First-principles data

Formula & Space group & System & Theory & Remark & Result & experimental value \\
\hline
orthorhombic LuScPd & No. 62 & - & r2SCAN meta-GGA & - & theoretical density 8.26 g cm⁻³; decomposition energy ΔE$_{d}$ (compound minus competing phases) -10 meV per atom; cohesive energy of the solid 4.82 eV/atom; total DOS at the Fermi energy 1.03 per eV per atom & - \\
wurtzite cobalt(II) oxide & - & - & r2SCAN meta-GGA & - & average volume per atom 11.5 Å³/atom & CoO (Fm-3m): volume 9.65 Å³/atom (diffraction) \\
Sc2AsP & R-3m & (10-14) surface, slab: large & BEEF-vdW, on RPBE's structures & - & energy of adsorption E$_{ad}$ of oxygen at the BEEF-vdW level -0.09 eV & - \\
orthorhombic Sr$_{3}$Hf$_{2}$O$_{7}$ & No. 36 & - & r2SCAN meta-GGA & - & bulk modulus K 143 GPa & - \\
tetragonal Sc$_{2}$Ti$_{5}$Al$_{13}$ & No. 123 & - & r2SCAN meta-GGA & - & theoretical density 3.43 g cm⁻³; decomposition energy ΔE$_{d}$ (compound minus competing phases) 110 meV per atom; cohesive energy of the solid 4.28 eV/atom; total DOS at the Fermi energy 0.61 per eV per atom & - \\
Tb6Zr6N11 & Cm & - & r2SCAN meta-GGA & 4f moments left out & net magnetic moment μ 0.00 Bohr magnetons per atom & - \\
tetragonal VW$_{5}$Sn & No. 139 & - & r2SCAN, for its lowest face & - & surface energy 0.76 J m-2; Φ 4.58 eV & - \\
tetragonal AgZn$_{2}$InTe$_{4}$(102) surface & No. 121 & - & r2SCAN+rVV10 & - & surface energy per unit area 0.42 J m-2 & - \\
tetragonal Ni$_{13}$Pd$_{2}$Al$_{4}$Si & No. 83 & - & r2SCAN meta-GGA & - & maximum on-site magnetic moment 0.38 μ_B; net magnetization 0.20 T; absolute spin polarisation at the Fermi level 65 %; energy gain of the FM state over the most stable alternative spin configuration 22 meV per magnetic atom & - \\
tetragonal Mg$_{5}$Bi$_{2}$Te$_{2}$ & No. 122 & - & r2SCAN+rVV10 & - & average volume per atom 32.0 Å³/atom & - \\
orthorhombic Cu$_{2}$NiIn & No. 63 & - & r2SCAN meta-GGA & - & bulk modulus K 143 GPa & - \\
Na2NbI6 & R-3 & (0001) surface & HSE06, as a correction to r2SCAN+rVV10 & - & HSE06 ionisation potential (IP) 6.27 eV; HSE06 electron affinity of the most stable surface 5.18 eV & - \\